Simulation summary

orthorhombic ScTi2ZnAl6 [Cmmm]; r2SCAN; mean atomic volume 16.1 Å3/atom
monoclinic SrCoF5 [C2/c]; PBE+U; mean atomic volume 16.4 Å3/atom
orthorhombic BaZn5 [Cmcm]; r2SCAN; mean atomic volume 19.6 Å3/atom
rhombohedral Na3Ac2Ta3O12 [R-3]; HSE06; mean atomic volume 13.1 Å3/atom
AgAl3Te5 [Cc]; r2SCAN; mean atomic volume 31.5 Å3/atom
rhombohedral YZnPO [R-3m]; r2SCAN; mean atomic volume 16.4 Å3/atom
tetragonal TiFe5Al2 [I41/amd]; r2SCAN; mean atomic volume 12.8 Å3/atom
cubic Rb3AgO [Pm-3m]; r2SCAN; mean atomic volume 34.8 Å3/atom
Ca3Pa2Si10 [R-3m]; r2SCAN; mean atomic volume 21.6 Å3/atom
orthorhombic TaW2BP2 [Amm2]; PBE; mean atomic volume 13.5 Å3/atom
orthorhombic CaC3 [Immm]; r2SCAN; mean atomic volume 12.2 Å3/atom
cubic YPt2In [Fm-3m]; r2SCAN; mean atomic volume 19.3 Å3/atom
triclinic AlV(OH)6 [P1]; r2SCAN+U+rVV10; mean atomic volume 7.0 Å3/atom
orthorhombic Mo2IrB2 [Pnnm]; PBE; mean atomic volume 11.3 Å3/atom [experimental value: volume = 11.20 Å³/atom (diffraction)]
tetragonal Ta8CoTe [P4/nmm]; r2SCAN+rVV10; mean atomic volume 18.2 Å3/atom
trigonal PbAs2O6 [P-31m]; HSEsol; mean atomic volume 12.4 Å3/atom
trigonal Rb2PbF6 [P-3m1]; r2SCAN; mean atomic volume 17.5 Å3/atom
orthorhombic CoO2 [Pnnm]; r2SCAN+U+rVV10; mean atomic volume 8.3 Å3/atom [experimental value: CoO2 (Cm): volume = 10.12 Å³/atom (diffraction)]
orthorhombic Rb2VOF5 [Imm2]; r2SCAN; mean atomic volume 22.4 Å3/atom
tetragonal RbVO2 [I-42d]; r2SCAN; mean atomic volume 16.8 Å3/atom
tetragonal YFe2P2 [I4/mmm]; r2SCAN; mean atomic volume 13.9 Å3/atom
trigonal CsCrVCl6 [P3m1]; r2SCAN+U; mean atomic volume 30.6 Å3/atom
tetragonal Fe3GeN [P-4m2]; r2SCAN; mean atomic volume 11.5 Å3/atom
trigonal Mg2ZnP2 [P3m1]; LAK; mean atomic volume 19.6 Å3/atom
Li4UZrN4 [P-3m1]; r2SCAN; mean atomic volume 10.8 Å3/atom
monoclinic Sr3TiO5 [C2]; r2SCAN; mean atomic volume 14.6 Å3/atom
trigonal KAlCr2O8 [P-3m1]; r2SCAN; mean atomic volume 14.5 Å3/atom
Fe2(PO4)Cl [Fddd]; r2SCAN+U; mean atomic volume 13.4 Å3/atom [experimental value: Fe2(PO4)Cl (C2/c): volume = 13.54 Å³/atom (diffraction)]
monoclinic NaLi5B2N4 [P2/c]; r2SCAN; mean atomic volume 9.8 Å3/atom
hexagonal Y2PdSb2 [P63mc]; r2SCAN+rVV10; mean atomic volume 25.2 Å3/atom
orthorhombic Ca3As4 [Pbam]; r2SCAN; mean atomic volume 24.5 Å3/atom
Cu2B3PS4 [P1]; PBE; mean atomic volume 13.8 Å3/atom